| Crystal | Space group | Case | Functional | V/N [Å3/atom] | observed |
|---|---|---|---|---|---|
| HfBe₂ | P6₃/mmc, no. 194 | - | DFT (r2SCAN) | 13 | - |
| LiCaAs | Pnma, no. 62 | no spin | DFT (PBE) | 21 | - |
| YAsTe | P4/nmm | - | DFT (r2SCAN) | 25 | - |
| Ti₇Rh₉ | Pm3̄m, no. 221 | - | DFT (PBE) | 15 | - |
| Mg₇Ag | Im3̄m, no. 229 | - | DFT (PBE) | 22 | - |
| Hf₂ZrO₆ | P4₂/mnm, no. 136 | - | DFT (PBE) | 13 | - |
| Mn₂Al | I4/mmm, no. 139 | - | DFT (r2SCAN) | 14 | - |
| La₂Au₂InBi | Pmc2₁, no. 26 | - | DFT (PBE) | 28 | - |
| SbSI (antimony sulfoiodide) | P2₁2₁2₁, no. 19 | - | DFT (r2SCAN) | 38 | SbSI (Pnma): volume 29.73 Å³/atom (diffraction) |
| CrHfTaO6 | P42nm | - | DFT (PBE) | 12 | - |
| Mn₃CoSi | P2₁3, no. 198 | - | DFT (PBE) | 11 | - |
| CsNbF₆ (cesium hexafluoroniobate) | R3̄, no. 148 | - | PBE0 | 20 | volume 18.22 Å³/atom (diffraction) |
| AgSbF₆ (silver hexafluoroantimonate) | R3̄, no. 148 | - | r2SCAN+rVV10 | 13 | AgSbF6 (Ia-3): volume 14.93 Å³/atom (diffraction) |
| InReO4F2 | P-1 | - | r2SCAN+rVV10 | 14 | - |
| GdTiTaO₆ (gadolinium titanium tantalate) | P312, no. 149 | - | DFT (r2SCAN) | 13 | - |
| RbCdSb | P6₃/mmc, no. 194 | - | HSEsol | 36 | - |
| Pb₂YAgSe₄ | C2/m, no. 12 | - | DFT (r2SCAN) | 27 | - |
| Na₆BiSb | P6̄m2, no. 187 | - | DFT (PBE) | 31 | - |
| Cu(OH)F (copper hydroxyfluoride) | Pna2₁, no. 33 | - | DFT (r2SCAN) | 9 | Cu(OH)F (P21/c): volume 9.87 Å³/atom (diffraction) |
| Li₄Fe₃CrO₈ | R3̄m, no. 166 | - | r2SCAN+U | 9 | - |
| AsS₃ | P6, no. 168 | - | vdW-DF-cx | 29 | - |
| La₂SeCl₂F₂ | R3̄m, no. 166 | - | r2SCAN+rVV10 | 23 | - |
| inverse spinel nickel aluminate | Imma, no. 74 | - | DFT (PBE) | 10 | - |
| ErS₂ | Pnma, no. 62 | - | DFT (r2SCAN) | 20 | - |